LaLuO₆Y₂ in Pm, #6, -0.5% uniaxial strain parallel to [100] | DD-RSH-CAM | calculated energy gap 6.6 eV
Y2PtCd in Fm-3m | HSE06 hybrid DFT | calculated energy gap 0.0 eV
AsGa in P4₂/mnm, #136, +2.4% (001) biaxial strain | DFT-LDA (remark: without LO-TO splitting) | highest-frequency Γ mode without LO–TO splitting 277 cm⁻¹ [lab value: unstrained AsGa (F-43m): highest zone-centre phonon = 268.2 cm⁻¹ (far-infrared ellipsometry)]
C₂Mo₃P in R32, #155 | DFT (PBEsol) | average volume per atom 12 Å^3/atom